DFT results

## Cd5SSe2Te2 (Cm), (010) surface, 6.6 Å film
HISS results
calculated band gap: 2.60 eV

## Ag2HgGeS3Se (Cm), (010) surface, 11.9 Å film
DFT (PBEsol) results
calculated band gap: 0.87 eV

## AuGa (P63/mmc)
r2SCAN meta-GGA results
calculated band gap: 0.00 eV
observed: AuGa (Pnma): band gap 0 eV (a metal, no gap)

## CsOsNO3 (Pnma), (010) surface, 3.6 Å film
DFT (PBEsol) results
calculated band gap: 3.22 eV

## Y3Co2Ni (P4/mmm), (110) facet, 9.4 Å thin film
r²SCAN+rVV10 results
calculated band gap: 0.00 eV

## Ni3Si4 (C2/m), (010) facet, 3.6 Å thin film
AM05 results
calculated band gap: 0.00 eV

## GaAl2BN4 (I-4), (100) surface, 4.2 Å film
r²SCAN+D3(BJ)-ATM results
calculated band gap: 1.87 eV

## ScSn2Ge (Cmcm)
r2SCAN meta-GGA results
calculated band gap: 0.00 eV